According to MACE-MPA-0 (machine-learned potential), TaNbO5 (space group Pm) (remark: doubtful) has a volume of 14 Å³/atom.
At the PBE level, Ti2Ga (space group P6_3/mmc, hexagonal) shows a volume of 16 Å³/atom. When it is measured, the volume is 16.15 Å³/atom (diffraction).
According to optB88-vdW, ordered Sn0.75Ge0.25Se (space group Pm, monoclinic) (biaxially strained by +0.5% in the (001) plane) has a volume of 28 Å³/atom.
At the PBE level, CoVCrC2 (space group Pnnm, orthorhombic) shows a volume of 9 Å³/atom.